DFT results

We ran PET-OMat-S (machine-learned potential) on V6IrCo in I4/mmm and found that its volume is 13.2 Å³/atom. When Mn3Sn in Fm-3m is calculated with HSE06 (remark: not the ground state), the density of states within about 0.2 eV of the Fermi level is 0.545 states/eV per atom, the spin polarisation near the Fermi level is -69.41 % and the largest spin moment on one atom is 4.316 μB. Experiment gives Mn3Sn (hexagonal, AB-stacked breathing kagome, P63/mmc) an ordered moment of 3 μB (for Mn, neutron diffraction). We ran r²SCAN-L on PbIr2S6 in P-31m (remark: doubtful: it includes the strain energy of another functional's geometry) and found that its formation energy is -0.30 eV/atom. When ScInSi2O7 in Imma (-3% biaxial strain in the (001) plane) is calculated with r²SCAN, the volume is 9.0 Å³/atom.